Simulation summary

At the LDA level, the (0 1 0) AgSe$_3$Sn$_2$ surface (Immm, orthorhombic) (film thickness 8.6 Å) (remark: doubtful: it includes the strain energy of another functional's geometry) shows a surface formation energy of 0.48 J m-2.
At the HISS level, a (110)-oriented film of Al$_2$NbRh (thickness t ≈ 8 Å (ordered-cell indices), Cu substitution at the outermost Al sites) shows an E$_{vac}$ − E$_F$ of 4.25 eV.
At the AM05 level, the point defect V$_\text{Sc}$ (q = 0) (14-fold site) in Mg$_5$Sc$_3$ (Cmmm, orthorhombic) (32-site supercell) shows an electronic density of states near the Fermi level (within about 0.4 eV) of 0.926 states/eV per atom.
According to r²SCAN, the point defect Mo$_\text{Fe}$ in AuFeZn (P4/nmm, tetragonal) (site fraction 1/8) has an electronic density of states near the Fermi level (within about 0.4 eV) of 0.514 states/eV per atom, an electron spin polarization in an energy window around E$_F$ of -28.13 % and a maximum spin magnetic moment on a single atom of 2.937 μ_B.
According to LDA, the point defect v$_\text{V}$ (q = 0) in O$_4$TiV (Pmc2$_1$, orthorhombic) (24-site supercell) has a net μ$_{spin}$ per cell of 1 μ_B and a maximum spin magnetic moment on a single atom of 0.765 μ_B.
At the r2SCAN+rVV10+SOC level, the (0 0 1) F$_3$Pb surface (Fm$\bar{3}$m, cubic) (film thickness 13.5 Å) shows an electron affinity (EA) of 6.19 eV.
According to r2SCAN+D3(BJ)-ATM, the (1 1 0) face of calcium silicon nitride (CaSiN$_2$) (I$\bar{4}$2d, tetragonal) (film thickness 7.4 Å) has an ionization energy of 4.58 eV.
According to optB88-vdW, the point defect S$_\text{As}$ in As$_2$La$_2$O$_2$PdZn (P$\bar{4}$m2, tetragonal) (site fraction 1/8) has an electronic density of states near the Fermi level (within about 0.4 eV) of 0.314 states/eV per atom.
According to SCAN+rVV10, Ca$_5$S$_6$Sr (C2/m, monoclinic) has a calculated largest spacing between adjacent energy levels near the Fermi level of 2.800 eV and a calculated energy gap between occupied and unoccupied states of 2.800 eV.
According to PBEsol, SrMg2H6 (P-31m) has an electron effective mass of 0.50 m0.
According to PBEsol, the point defect V$_\text{Al}$ (q = 0) in Al$_2$Au$_4$Mn (I4/mmm, tetragonal) (28-site supercell) has an electronic density of states near the Fermi level (within about 0.4 eV) of 0.471 states/eV per atom, an electron spin polarization in an energy window around E$_F$ of 2.27 % and a maximum spin magnetic moment on a single atom of 3.614 μ_B.
At the HSE06 level, the point defect Pb$_\text{Ru}$ in CsCl-type RuV (site fraction 1/16) (remark: doubtful: the cell isn't fully relaxed) shows a substitution energy E$_{sub}$ of 3.25 eV.
At the PBEsol level, AuK$_3$O$_2$Rb$_2$Te (P$\bar{4}$m2, tetragonal) shows a S-wave velocity of the polycrystalline material of 1.675 km/s and a Θ$_D$ (elastic) of 177.6 K.
At the N12 level, the point defect H$_\text{i}$ (q = 0) in HfO$_8$Sn$_3$ (P2, monoclinic) (24-atom supercell, elemental reference states) (remark: doubtful: it includes the strain energy of another functional's geometry) shows an E$_f$ of 1.06 eV.
At the r²SCAN level, the point defect Re$_\text{Mn}$ in Ruddlesden-Popper Mn$_2$O$_7$Sr$_3$ (site fraction 1/8) (remark: not the ground state) shows a lattice constant a of 3.859 Å, a lattice parameter c of 20.00 Å, a ⟨d⟩ from the doped site to its 6 NNs of 1.905 Å and a lattice volume change on a per-atom basis of 2.907 %.
According to rev-vdW-DF2, the point defect F$_\text{i}$ (q = 0) in B$_4$H$_{16}$LiY (P$\bar{4}$2m, tetragonal) (44-atom supercell, elemental reference states) has an E$_f$ of -0.77 eV.
According to r²SCAN, the point defect V$_\text{O}$ (q = 0) (site 1 of 3) in AlCa$_2$NbO$_6$ (P2$_1$/c, monoclinic) (40-site supercell) has an average nearest-neighbor outward relaxation at the defect site of -0.007 Å and a maximum atomic displacement in the host lattice of 0.076 Å.
At the PBEsol level, the (1 0 0) ClI$_2$Li$_3$ surface (Imm2, orthorhombic) (film thickness 6.4 Å) shows an ionization energy of 6.42 eV.
At the PBEsol level, Ga$_3$InLa$_4$O$_{12}$ (P$\bar{1}$, triclinic) shows an electron effective mass of 0.53 m0.
In experiments on WV2O6 (P42/mnm), the ordered moment is 0.9 μB (for V, neutron powder diffraction). At the HSE06 level, WV2O6 (P42/mnm) shows a net μ$_{spin}$ per cell of 8 μ_B and a maximum spin magnetic moment on a single atom of 1.627 μ_B.
According to rVV10, the point defect Sb$_\text{Te}$ (site 3 of 3) in ordered HfS$_{1.25}$Te$_{0.75}$ (Pm, monoclinic) (site fraction 1/6) has a substitution energy E$_{sub}$ of 1.44 eV.
According to PBEsol, PdTa (P4/nmm, tetragonal) has a lattice constant a of 3.279 Å and a lattice parameter c of 5.995 Å.
At the PBEsol level, Co substituting for Pd in Ti6PdIn (Pm-3) (1 in 4) shows an electronic density of states near the Fermi level (within about 0.4 eV) of 1.300 states/eV per atom.
According to HSE12, the (0 1 0) CaO$_6$Sr$_5$ surface (C2/m, monoclinic) (film thickness 10.8 Å) has a calculated E$_{gap}$ of 3.15 eV.